Simulation summary

With optPBE-vdW, we obtain for TaVPd2 (P4mm) a V/N of 15.7 Å³/atom.
Experimentally, unstrained In (I4/mmm) has a volume of 26.02 Å³/atom (diffraction). Calculations on bct In (ε_[110] = +0.8%, uniaxial) with DFT (r2SCAN) yield a V/N of 26.4 Å³/atom.
With PET-OMAD-S (machine-learned potential), we obtain for Cd5SSe4 (I-4) a V/N of 27.4 Å³/atom.
With DFT (r2SCAN), we obtain for Zr3Cu2NiGa3 (P-62m) a V/N of 15.9 Å³/atom.
With DFT (r2SCAN), we obtain for Zr4CoPd (I422) a V/N of 19.2 Å³/atom.
Calculations on BaB2GeO6 (R-3) (ε_[0001] = +1.5%, uniaxial) with MACE-MPA-0 (machine-learned potential) yield a V/N of 12.2 Å³/atom.
Experimentally, unstrained NbNO (P21/c) has a volume of 10.65 Å³/atom (diffraction). Calculations on beta-NbNO (+0.5% equibiaxial strain in (010)) with r2SCAN+D3(BJ) yield a V/N of 10.7 Å³/atom.
With hybrid DFT (HSE06), we obtain for Ca3AlN3 (P4/mmm) (+2% uniaxial strain along [001]) a V/N of 16.5 Å³/atom.
Calculations on Si4GeSn3 (Cm) (ε_[100] = -2%, uniaxial) with DFT (PBEsol) yield a V/N of 25.1 Å³/atom.
With PET-OMat-S (machine-learned potential), we obtain for WFeCoSi (F-43m) a V/N of 12.3 Å³/atom.
With revTPSS, we obtain for B3P2Sb (P3m1) (+1.5% biaxial strain in the (0001) plane) a V/N of 14.0 Å³/atom.
Calculations on HfTiTe4 (I-4m2) with DFT-LDA yield a V/N of 27.2 Å³/atom.
With r2SCAN0+SOC, we obtain for NaIBr6 (R-3) a V/N of 33.1 Å³/atom.
Calculations on Nb2Co (I4/mcm) with MS-B86bl yield a V/N of 15.3 Å³/atom.
With DFT (PBEsol), we obtain for Mg2LaAg (F-43m) a V/N of 23.6 Å³/atom.
Calculations on MgTaIr2 (P4/mmm) with DFT (PBEsol) yield a V/N of 15.4 Å³/atom.
Calculations on SrCaNCl (R3m) with DFT (PBEsol) yield a V/N of 20.4 Å³/atom.
With r2SCAN+rVV10, we obtain for Na2PbGeSe4 (Cm) a V/N of 24.7 Å³/atom.
With DFT (r2SCAN), we obtain for MgCu2SiTe4 (I-42m) a V/N of 27.8 Å³/atom.
As measured, SiO2 (C2221) has a volume of 15.08 Å³/atom (diffraction). Calculations on orthorhombic tridymite (SiO2) (C222_1) with DFT-LDA yield a V/N of 14.7 Å³/atom.
Calculations on PtAg3 (Pm-3m) (+3% uniaxial strain along [111]) with EAM (force field) yield a V/N of 16.1 Å³/atom.
Calculations on CaBiO2I (I4mm) with DFT (PBEsol) yield a V/N of 20.8 Å³/atom.
Calculations on Sc2IrAg (P4/mmm) with MACE-MPA-0 (machine-learned potential) yield a V/N of 18.1 Å³/atom.
With DFT (r2SCAN), we obtain for RbHS (I4/m) a V/N of 22.9 Å³/atom.
With HISS, we obtain for Au2SnBi2 (P2_1/m) a V/N of 26.8 Å³/atom.
Calculations on CdHg5S4Te2 (P3m1) (ε_[11-20] = +1%, uniaxial) with PET-MAD-S 1.6+D3(BJ) (machine-learned potential) yield a V/N of 28.5 Å³/atom.
Calculations on MoSi (P4/nmm) with DFT (r2SCAN) yield a V/N of 13.9 Å³/atom.
Calculations on InZn2 (R-3m) with DFT (PBEsol) yield a V/N of 20.1 Å³/atom.
In experiments on MoIr (Pmma), the volume is 14.64 Å³/atom (diffraction). Calculations on MoIr (P4/mmm) with HISS yield a V/N of 14.4 Å³/atom.
When unstrained BiVO4 (I41/amd) is measured, the volume is 14.63 Å³/atom (diffraction). With DFT (PBEsol), we obtain for tetragonal zircon BiVO4 (I41/amd) (+1.6% biaxial strain in the (001) plane) a V/N of 14.6 Å³/atom.
Calculations on BaGa3Al4 (P4/mmm) with hybrid DFT (HSE06) yield a V/N of 21.2 Å³/atom.
Calculations on ZrVS4 (P2/m) with r2SCAN+D3(BJ) yield a V/N of 20.0 Å³/atom.